Crystal  Symmetry  System  measured  Method  Calculated minimum direct band gap [eV]
Pb2Si3C5(100) slab  C2, monoclinic  15.0 Å thick  -  HSE06@PBE  1.497
Na2LaLuS4  C2/m  -  -  HSE  3.461
Ga3P2As  Imm2  (100) surface, 3.9 Å film  -  HSE06@PBE  2.617
Ag3PS4(100) slab  Pmn21, orthorhombic  15.1 Å thick  bulk Ag3PS4 (Pmn21): band gap = 2.43 eV (powder, diffuse reflectance)  LAK  2.279